Calculated properties

Crystal; Symmetry; System; Theory; Remark; Magnetic moment per atom [μB per atom]; experimental value
Ni4Co2AuIn3; Pm, No. 6; -0.75% biaxial strain in the (001) plane; DFT (r2SCAN); -; 0.46; -
CoAs2O6; P-31m, No. 162; -; LAK; -; 0.33; -
MnAgF6; R-3, No. 148; -; DFT (r2SCAN); doubtful; 0.25; -
TiVFeCo; F-43m, No. 216; -; TPSS; -; 0.45; -
hexagonal Mn3Ge; P63/mmc; -0.75% uniaxial strain along [0001]; DFT (r2SCAN); -; 2.61; unstrained Mn3Ge (D0_22, I4/mmm): saturation moment per atom 0.23 μB (298 K, composition Mn3.4Ge)
nickel(II) pyrovanadate (Ni2V2O7); C2/c, No. 15; on the lattice of Zn2V2O7; hybrid DFT (HSE06); -; 0.36; -
La2CuN3; Immm; -1.2% biaxial strain in the (100) plane; DFT (PBEsol); -; 0.04; -
MgVO3; Cmcm, No. 63; +0.8% biaxial strain in the (100) plane; DFT (LDA); -; 0.20; -
RuMn; P4/mmm; -; rMS-RPBEl; -; 0.00; -
WCo7; I4/mmm, No. 139; -; DFT (r2SCAN); -; 1.24; -
FeNi3; I4/mmm; -; PBEsol+SOC; -; 1.12; Fe0.25Ni0.75 (Pm-3m): saturation moment per atom 1.22 μB (single crystal, 300 K, atomically ordered, volume magnetization)
Mn3B4; Immm, No. 71; -0.8% biaxial strain in the (100) plane; DFT (r2SCAN); -; 0.94; -
Gd3SnN; Pm-3m, No. 221; -; DFT (PBEsol); -; 4.24; -
MnN; I4/mmm; -; mBEEF; -; 0.00; -
FeCo2Ge; P4/mmm, No. 123; +0.8% biaxial strain in the (001) plane; DFT (r2SCAN); -; 1.46; unstrained FeCo2Ge (full-Heusler, Fm-3m): saturation moment per atom 1.385 μB
LiLa2RuO6; C2/m, No. 12; -; hybrid DFT (HSE06); -; 0.30; -